optB88-vdW predicts that rock-salt ScN (remark: without LO-TO splitting) has a top optical phonon of 291 cm⁻¹. When ScN (Fm-3m) is measured, the highest zone-centre phonon is 340.7 cm⁻¹ (film, spectroscopic ellipsometry).